[r²SCAN] monoclinic InAl₂P₂As [Cm, no. 8]: mean bond length between the As site and its 4 nearest neighbours = 2.498 Å
[optPBE-vdW] trigonal Hf₅FeS₆ [P-31m, no. 162] (remark: not the ground state): net magnetic moment μ = 0.31 μ_B/atom
[HSE] orthorhombic BaSr₃SbBr₅ [Imm2, no. 44], biaxially strained by -2.4% in the (010) plane: calculated Eg = 1.92 eV
[PBEsol+DMFT] Fe2CoGe [P4/mmm], +1% biaxial strain in the (100) plane, other dimensions held: maximum PM-phase persistent d-shell moment = 2.056 Bohr magnetons, largest instantaneous d-electron local moment = 2.457 Bohr magnetons
[N12] tetragonal RhIn₂ [I4/mcm, no. 140]: V/N = 19.5 Å3/atom
[GGA-PBEsol] trigonal CrHfWN₃ [P3m1, no. 156]: stiffness matrix element C33 = 707.4 GPa, stiffness matrix element C44 = 138.1 GPa, polycrystalline Poisson's ratio ν (Hill average) = 0.260, longitudinal sound velocity vl (polycrystalline) = 6.706 km/s, polycrystalline shear wave velocity = 3.819 km/s, Debye temperature ΘD from the average sound velocity = 588.5 K
[r²SCAN] orthorhombic RbSr₃ZnPAs₂ [Pmm2, no. 25]: density ρ = 3.423 g/cc, average nearest-neighbour interatomic distance = 2.993 Å, lattice parameter along the a axis = 4.572 Å, unit-cell edge length b = 5.511 Å, lattice parameter c = 11.45 Å, mean bond length between the Sr site and its 4 nearest neighbours = 3.053 Å
[AM05] orthorhombic Ru₂C [Pnnm, no. 58], lattice parameters set to Co₂C values: calculated Eg = 0.00 eV
[DFT-LDA] α-Bi₂SeO₅: calculated direct band gap = 2.851 eV
[mBEEF] orthorhombic CsH₂SI [Pmma, no. 51]: formation energy from the elements = -0.83 eV atom⁻¹
[PET-MAD-S 1.6 (machine-learned potential)] Cd4S3Se [P3m1]: mean κ_lat (T = 300 K) = 5.873 W/m·K, κ_lat ⊥ c at 300 K = 6.803 W/m·K, κL,c(300 K) = 4.012 W/m·K, average lattice thermal conductivity of the isotopically pure crystal at 300 K = 6.046 W/m·K
[GGA-PBEsol] GeSnTeSe [Cm]: K0 = 33 GPa
[HSE] YSc2AlN4 [Pmmm]: calculated direct band gap = 1.341 eV
[GGA-PBEsol] Sc2SnP [R-3m]: Debye temperature ΘD from the average sound velocity = 363.1 K
[HSE] orthorhombic Ti₂Mo₂CN₃ [Imm2, no. 44]: calculated Eg = 0.00 eV
[GGA-PBEsol] tetragonal YScIn₂N₄ [P4mm, no. 99], biaxially strained by -1% in the (001) plane: V/N = 12.6 Å3/atom
[HSE06+D3(BJ)] orthorhombic InSbS₃ [Cmc2₁, no. 36]: calculated Eg = 1.02 eV
[PET-OMAD-S+D3(BJ) (machine-learned potential)] orthorhombic Cl [Cmce, no. 64], under 4 GPa pressure: V/N = 19.9 Å3/atom [observed: Cl (Cmce) at ambient pressure: volume = 28.35 Å³/atom (100 K, diffraction)]
[r²SCAN] rhombohedral perovskite LaAlO₃, (10-10)-plane biaxial strain: +2.4%, cell clamped out of plane: average nearest-neighbour interatomic distance = 2.050 Å, min. Al–1NN distance = 1.923 Å, maximum first-shell Al–neighbour separation r_max = 1.945 Å
[PET-OMat-S (machine-learned potential)] BaSr2Ca3Si2Cl4 [C2]: highest phonon frequency at q = 0 for the cell used in the calculation = 271.5 cm⁻¹, energy relative to the composition-weighted average of Ba₂SrSiCl₂ and SrCa₂SiCl₂ in their Immm forms = 9.343 meV atom⁻¹
[optB88-vdW] orthorhombic CuZn₂Si [Pmm2, no. 25], lattice parameters set to CuZn₂Al values: average DOS within approximately ±0.2 eV of the Fermi level = 0.352 states/eV per atom
[r²SCAN] hexagonal Nb₂ZnC [P6₃/mmc, no. 194], biaxially strained by -1% in the (10-10) plane: average DOS within approximately ±0.2 eV of the Fermi level = 0.332 states/eV per atom, energy relative to the unstrained structure = 2.708 meV atom⁻¹, mean in-plane normal stress in the tension-positive convention = -3.070 GPa
[r²SCAN] TlSbTeO6 [P312]: formation energy from the elements = -1.23 eV atom⁻¹
[GGA-PBEsol] rhombohedral YTiP₂ [R-3m, no. 166]: min. optical phonon freq. at Γ (imag. as negative) = 168.7 cm⁻¹, 300 K lattice-scattering resistivity in the basal plane = 30.81 μΩ-cm, e-ph resistivity at 300 K (I ∥ c) = 22.91 μΩ-cm, electron-phonon coupling strength λ = 0.381, conduction-electron mean free path at 300 K = 5.205 nm